{"compound": "ZrTa2Fe3", "space_group": "P4/mmm, #123", "method": "PET-OMat-S (machine-learned potential)", "lowest zone-center optical phonon frequency (negative if imaginary) [cm-1]": 67.11}
{"compound": "güggenite (MgCu2O3)", "system": "-0.5% uniaxial strain along [100]", "method": "GGA-PBEsol", "computed band gap [eV]": 0.00, "lab value": "unstrained MgCu2O3 (Pmmn): band gap = 1.0 eV"}
{"compound": "YCuC", "space_group": "P42/mmc, #131", "method": "GGA-PBEsol", "E_form [eV/atom]": -0.21}
{"compound": "MgLa3O", "space_group": "Pm-3m, #221", "system": "at 1 GPa", "method": "vdW-DF2", "V/N [Å^3/atom]": 28.3}
{"compound": "LiVTe2", "space_group": "P63/mmc, #194", "method": "HSE", "V/N [Å^3/atom]": 21.0}
{"compound": "Mo3WSe8", "space_group": "Pm, #6", "method": "MACE-MPA-0+D3(BJ) (machine-learned potential)", "energy relative to the R3m ordering [meV per atom]": -0.483}
{"compound": "VAu2", "space_group": "Immm, #71", "method": "r²SCAN", "remark": "not the ground state; doubtful: it relaxed to a cell whose proportions differ from the given one's by over 8%", "Poisson's ratio from the Hill-averaged bulk and shear moduli": 0.360, "polycrystalline P-wave velocity [km/s]": 3.623, "polycrystalline shear wave velocity [km/s]": 1.693, "Debye temperature from elastic wave velocities [K]": 221.9}
{"compound": "MnNi5", "space_group": "P-62m, #189", "system": "-2.25% biaxial strain in the (0001) plane", "method": "HSE12s", "computed band gap [eV]": 0.00}
{"compound": "Co4PtSi5", "space_group": "P4/m, #83", "method": "HSE", "computed band gap [eV]": 0.00}
{"compound": "CrPt2In", "space_group": "P4/mmm, #123", "method": "LDA", "largest local magnetic moment (spin contribution) [Bohr magnetons]": 3.347}
{"compound": "tetragonal CaTiO3", "space_group": "I4/mcm, #140", "system": "+2.4% uniaxial strain along [100], other dimensions held", "method": "GGA-PBEsol", "remark": "doubtful", "reciprocal of the direction-averaged inverse hole effective mass [mₑ]": 1.939}
{"compound": "Fe2Pd5Ni3", "space_group": "C2/m, #12", "method": "MACE-MPA-0 (machine-learned potential)", "remark": "without LO-TO splitting", "highest optical phonon frequency at Γ [cm-1]": 222}
{"compound": "In4Al3P5As2", "space_group": "R3m, #160", "method": "GGA-PBEsol", "V/N [Å^3/atom]": 23.9}
{"compound": "B2 ScAs", "method": "WC", "V/N [Å^3/atom]": 18.8, "lab value": "ScAs (Fm-3m): volume = 20.39 Å³/atom (diffraction)"}
{"compound": "Ag2Ni", "space_group": "P-3m1, #164", "method": "r²SCAN", "refractive index at 589 nm": 2.463, "refractive index at 193 nm": 1.144, "extinction coefficient at 193 nm": 1.475}
{"compound": "KNaPo", "space_group": "P4/nmm, #129", "method": "GGA-PBEsol", "K0 [GPa]": 16}
{"compound": "cubic GeTe", "space_group": "Fm-3m, #225", "system": "at 2 GPa", "method": "r²SCAN", "V/N [Å^3/atom]": 25.8, "lab value": "GeTe (Fm-3m) at ambient pressure: volume = 27.27 Å³/atom (diffraction)"}
{"compound": "AgAuIn8", "space_group": "C222, #21", "method": "GGA-PBEsol", "E_form [eV/atom]": -0.06}
{"compound": "TaGe", "space_group": "P63/mmc, #194", "method": "revTPSS", "remark": "doubtful: it includes the strain energy of another functional's geometry", "ΔE (vs. P213 phase) [meV per atom]": 173.9}
{"compound": "β-TeO2", "system": "at 2 GPa", "method": "r2SCAN+D3(BJ)", "electron effective mass [mₑ]": 0.59}
{"compound": "Cu2Ge2PBi3", "space_group": "C2, #5", "method": "GGA-PBEsol", "density of states within about 0.2 eV of the Fermi energy [states/eV per atom]": 0.221}
{"compound": "Sn2Pb2HgS5", "space_group": "Cm, #8", "system": "on the lattice of Sn2Pb2HgSe5", "method": "HSE", "remark": "doubtful: a control may not isolate what it is meant to, or may not be quite as described", "computed band gap [eV]": 0.63}
{"compound": "AgCuBr6", "space_group": "R-3", "method": "GGA-PBEsol", "V/N [Å^3/atom]": 25.8}
{"compound": "Co5B2", "space_group": "Cmmm, #65", "method": "GGA-PBEsol", "remark": "without LO-TO splitting", "highest optical phonon frequency at Γ [cm-1]": 647}